Calculated properties

vdW-DF-cx run on Rh2In2Sn (P4/mbm), (100) surface, 10.6 Å film finished: work function φ = 4.5 eV
hybrid DFT (HSE06) run on CHf2Ni(110) surface (Cmcm, orthorhombic), 9.8-Å-thick slab (remark: doubtful: it includes the strain energy of another functional's geometry) finished: surface energy γ = 2.7 J/m^2
Stillinger-Weber (force field) run on ordered CdS0.2Te0.6Se0.2 (Pm, monoclinic) finished: Voigt–Reuss–Hill shear modulus = 24.22 GPa, Young's modulus (Voigt–Reuss–Hill average) = 62.11 GPa, Γ-point frequency of the computational cell's topmost phonon branch = 338.2 cm⁻¹, Cd5STe4–Cd5SSe4 mixing energy (Cm endmembers as reference) = 8.078 meV per atom, νH = 0.282, isotropic aggregate VP = 3.740 km/s
DFT (r2SCAN) run on GaNi2Y (R-3m, rhombohedral) finished: electronic density of states near the Fermi level (within about 0.2 eV) = 0.584 states/eV per atom, mean carrier speed at the Fermi energy = 5.108 10⁵ m/s
PBEsol+DMFT run on ordered Ba0.5Sr0.5NiO3 (P-6m2, hexagonal) finished: largest long-lived d-shell local moment in the paramagnetic state = 0.000 μ_B, largest instantaneous d-electron local moment = 1.176 μ_B
rev-vdW-DF2 run on CuSr2 (I4/mcm, tetragonal) finished: electronic density of states near the Fermi level (within about 0.2 eV) = 0.844 states/eV per atom
DFT (r2SCAN) run on Mo8Ru(110) surface (I4/mmm, tetragonal), 13.2-Å-thick slab finished: work function φ = 4.8 eV
hybrid DFT (HSE06) run on Co2Hf2In, thin film exposing the (100) face, ca. 7 Å thick, in the ordered crystal's own setting, outermost Co sites occupied by Ir finished: electronic density of states near the Fermi level (within about 0.2 eV) = 0.523 states/eV per atom
DFT (LDA) run on Ir5ScTi4 (P4/mmm, tetragonal) finished: electronic density of states near the Fermi level (within about 0.2 eV) = 0.862 states/eV per atom
rev-vdW-DF2 run on Pt3SSe4Te (P3m1, trigonal), neutral Te-on-Se antisite defect (Te_Se) (site 4 of 4), supercell of 36 atoms finished: electronic density of states near the Fermi level (within about 0.4 eV) = 0.272 states/eV per atom
SevenNet-l3i5+D3(BJ) (machine-learned potential) run on Sb2ScAlO6 (R3m) finished: enthalpy of formation = -2.3 eV/atom
TM run on TaWN2 (Pc) (remark: doubtful: it includes the strain energy of another functional's geometry) finished: WN–TaN mixing energy (I41md endmembers as reference) = -3.806 meV per atom
DFT (PBEsol) run on BLa2Pd4Pt2 (I4/mmm, tetragonal), neutral native La interstitial (La_i), 36-atom supercell, elemental reference states finished: ΔEf = 3.8 eV
r²SCAN+SOC run on ordered Zr0.75Ti0.25N (I4/mmm, tetragonal), neutral vacancy on the Zr sublattice (V_Zr) (site 1 of 2), 32-atom supercell, elemental reference states (remark: doubtful: it includes the strain energy of another functional's geometry) finished: ΔEf = 3.2 eV
DFT (r2SCAN) run on Ba4Ir2O9 (P-3m1, trigonal) finished: enthalpy of formation = -2.1 eV/atom
DFT (r2SCAN) run on GaLa5Se4(100) surface (I4/m, tetragonal), 9.6-Å-thick slab finished: surface energy γ = 0.9 J/m^2
DFT (PBEsol) run on Rh3CuAl2 (P4/mmm), neutral Rh vacancy (14-fold site), 24-atom cell finished: electronic density of states near the Fermi level (within about 0.4 eV) = 0.529 states/eV per atom
hybrid DFT (HSE06) run on γ-tellurium(IV) oxide, Ti atom occupying a Te lattice site (Ti_Te), 1/8 substitution finished: calculated largest eigenvalue gap in the neighborhood of the Fermi level = 4.358 eV, calculated occupied-unoccupied gap = 4.358 eV; vs lab value: undoped TeO2 (amorphous): optical gap 3.79 eV (UV optical absorption)
hybrid DFT (HSE06) run on Cd3Cl2O2(010) surface (P21/c, monoclinic), 10.1-Å-thick slab finished: calculated Eg^dir = 2.853 eV
r²SCAN+D3(BJ) run on Y2GeCl2 (R-3m), neutral Cl vacancy, 35-atom cell finished: average outward displacement of the defect's nearest neighbors = 0.163 Å, largest displacement of a host atom = 0.165 Å
PBEsol+DMFT run on Sc4Pd3Zn (P4/mmm), neutral Sc vacancy (next to 8 Pd and 6 Sc), 32-atom cell finished: largest long-lived d-shell local moment in the paramagnetic state = 0.017 μ_B, largest instantaneous d-electron local moment = 0.734 μ_B
hybrid DFT (HSE06) run on Y2OS2 (P21/c), (001) surface, 6.7 Å film finished: mean nearest-neighbour distance = 2.358 Å, extent of the slab's atomic coordinates along the surface normal = 6.215 Å, minimum interatomic distance = 2.126 Å
DFT (r2SCAN) run on Ag6Sn2Zn(110) surface (Immm, orthorhombic), 11.4-Å-thick slab finished: mean nearest-neighbour distance = 2.732 Å, extent of the slab's atomic coordinates along the surface normal = 9.200 Å, minimum interatomic distance = 2.677 Å
DFT (PBEsol) run on Nb4W3(010) surface (Cm, monoclinic), 4.8-Å-thick slab finished: surface energy γ = 3.3 J/m^2
MACE-MPA-0 (machine-learned potential) run on Fe3Mn2Ni2Pt (Pm, monoclinic), neutral Fe-on-Pt antisite defect (Fe_Pt), 32-atom supercell, elemental reference states finished: ΔEf = 0.5 eV
DFT (r2SCAN) run on Au5Cu3 (P4/mmm), (110) surface, 4.0 Å film finished: electronic density of states near the Fermi level (within about 0.2 eV) = 0.295 states/eV per atom
DFT (PBEsol) run on ordered CaBiO2I0.25Br0.75 (Cm, monoclinic) finished: density ρ = 6.247 g/cc, mean nearest-neighbour distance = 2.470 Å, length of lattice vector a = 11.28 Å, lattice parameter b = 11.17 Å, cell length c = 6.876 Å, angle β between the conventional lattice vectors a and c = 113.8 deg
MS-PBEl run on AlAsSiS (P3m1), sheet, 1 layer (remark: doubtful: it includes the strain energy of another functional's geometry) finished: enthalpy of formation = -0.5 eV/atom
PET-OMat-S (machine-learned potential) run on WMn2 (P63/mmc) finished: enthalpy of formation = -0.1 eV/atom
PET-OMat-S (machine-learned potential) run on Mg3PdAu (Cmcm) finished: mean atomic volume = 18 A^3/atom
CAM-B3LYP run on wurtzite cadmium(II) telluride (P63mc, hexagonal) finished: calculated bandgap energy = 3.9 eV; vs lab value: CdTe (P63mc): band gap 1.47 eV (film, UV-Vis absorption)
HSE12s run on rhombohedral β-CCuNS, vanadium atom occupying a Cu lattice site, dopant: V, 25% finished: total spin moment per cell = 4 μ_B, maximum site-projected spin moment = 2.946 μ_B